Zn4S4HCl(0 1 0) surface (Pmn21) was studied in HSE06, as a correction to r²SCAN+rVV10, where its HSE06 ionization potential equals 8.23 eV and its depth of the HSE06 conduction band edge below the vacuum level at the most stable surface equals 4.95 eV. Al20Ga6NiNa2O41 (C2/m) was studied in DFT (r2SCAN), where its mass density equals 4.14 g/cm³, its E_compound − E_competing phases equals 33 meV per atom and its cohesive energy per atom equals 5.93 eV atom⁻¹. Within hybrid DFT (HSE06), Ge9Se16F4 (I-4) is found to have a calculated lowest direct bandgap of 2.82 eV. Within r²SCAN+rVV10, BiTlK2Se3(1 0 0) surface (P213) is found to have a VBM depth below vacuum of 4.3 eV. Ti4N5H(1 3 0) surface (I4) was studied in RPBE, where its ΔE_N (RPBE) equals 1.04 eV. Pb8LiK7O12(0 0 1) surface (P1) was studied in DFT (r2SCAN), where its specific surface energy equals 0.4 J/m². Within DFT (r2SCAN), PtRe (R-3m) is found to have a shear elastic modulus of 172 GPa and a modulus of elasticity in tension of 442 GPa. TiCu3O4 (P-1) was studied in r²SCAN+U, where its formation energy per atom equals -1.6 eV atom⁻¹. Ti4PtO10(2 1 1) surface (I41/a) (on: cation) was studied in DFT (r2SCAN), where its energy of adsorption of H2O at a metal or metalloid ion site equals -1.45 eV, its energy of adsorption of NH3 at a metal or metalloid ion site equals -2.30 eV and its E_ads(H2O) − E_ads(NH3) on a metal or metalloid ion equals 0.85 eV. Bi8Co7Zr8 (F-43m) was studied in DFT (r2SCAN), where its bulk modulus B equals 122 GPa. Within r²SCAN+rVV10, K2HgB3CN2 (C2) is found to have a shear elastic modulus of 35 GPa and a modulus of elasticity in tension of 86 GPa. Within r²SCAN+D4, Te4S2O13 (Pm) is found to have a formation energy per atom of -1.2 eV atom⁻¹. Cu2Te (copper(I) telluride) (C2/m) was studied in DFT-LDA, where its bulk modulus B equals 47 GPa. BiHf2H (P4/nmm) was studied in r²SCAN+rVV10, where its bulk modulus B equals 55 GPa. MgSiTe3 (P-1) was studied in r²SCAN+rVV10, where its average volume per atom equals 29 A^3/atom. Within hybrid DFT (HSE06), Al4MgCaO8 (P21/m) is found to have a formation energy per atom of -3.0 eV atom⁻¹. Interstitial H in B7AsP6 (R3) was studied in the study of a defect (r²SCAN, against HSE06's band edges), where its ΔH_f of the defect at E_F = E_VBM + E_g/2 in its most favorable growth limit equals 3.30 eV. Within DFT (r2SCAN), a neutral vacant titanium site in Co2Ti4Ge3 (Amm2) is found to have a ΔM_tot per vacancy of 3.1 μ_B. Within r²SCANh, LiPbCu15Zn7Sn8S32 (P1) is found to have a formation energy per atom of -0.6 eV atom⁻¹. Rb8K8Na7InAl8F48 (Fm-3m) was studied in hybrid DFT (HSE06), where its calculated lowest direct bandgap equals 5.56 eV and its calculated E_g^SOC equals 5.53 eV. RbKLi2Mn4As4 (Pmma) was studied in DFT (r2SCAN), where its average volume per atom equals 22 A^3/atom. Hf20Zn19N40(0 1 0) surface (Cm) was studied in DFT (r2SCAN), where its specific surface energy equals 1.6 J/m². Within r²SCAN+rVV10, Ga3Li3SiTe4Se4 (P2) is found to have an average volume per atom of 27 A^3/atom. Within DFT (r2SCAN), CuAlO2 (copper aluminum oxide) (P63/mmc) is found to have a bulk modulus B of 188 GPa. Measurements on CuAlO2 (R-3m) find a bulk modulus of 200 GPa (high-pressure X-ray diffraction). ThCeO4 (R-3m) was studied in hybrid DFT (HSE06), where its average volume per atom equals 14 A^3/atom. Within DFT (r2SCAN), RuRe3Ti5(0001) surface (P3m1) (remark: on the second side of (0001), C next to Ti, H to Re and Ti) is found to have an energy barrier for dissociating gaseous CH4 on the surface (r²SCAN) of 0.42 eV, a dissociation barrier of adsorbed CH4 (r2SCAN) of 0.66 eV, a CH4 dissociation TS energy (r2SCAN) of 0.42 eV and a dissociative chemisorption energy of CH4 with fragments on neighbouring sites at the r²SCAN level of -0.29 eV. Within DFT (r2SCAN), GaCoMn2(0 1 0) surface (Imm2) is found to have a WF of 4.6 eV. A (1 0 0)-oriented surface of PbICl (lead chloride iodide) (P4/nmm) was studied in r²SCAN+rVV10, where its specific surface energy equals 0.3 J/m². Within DFT (r2SCAN), β-alumina-type Ga11KO17 is found to have a formation energy per atom of -2.1 eV atom⁻¹. Bi5Ni4Y6CsTe2 (R-3m) was studied in r²SCAN+rVV10, where its mass density equals 7.53 g/cm³, its cohesive energy per atom equals 4.56 eV atom⁻¹ and its electronic DOS g(E_F) equals 0.086 per eV per atom. Within the study of a defect in HSE06 (on r²SCAN's structures), a vacant nitrogen site in Al35O3N33 (P3m1) is found to have a HSE06 donor charge transition level below the conduction band minimum of 0.87 eV, an E_A − E_VBM of the defect (HSE06) of 4.52 eV and a distance of the deepest anion-vacancy transition level from the closest band edge in HSE06 of 0.87 eV. CuInTe2 (copper indium telluride) (I-42d) was studied in hybrid DFT (HSE06), where its calculated lowest direct bandgap equals 1.03 eV, its calculated E_g^SOC equals 0.78 eV, its mass density equals 5.89 g/cm³ and its E_compound − E_competing phases equals -65 meV per atom. As measured, CuInTe2 (I-42d) has a band gap of 1.0 eV, a band gap of 0.96 eV and a density of 6.1 g/cm³ (chalcopyrite).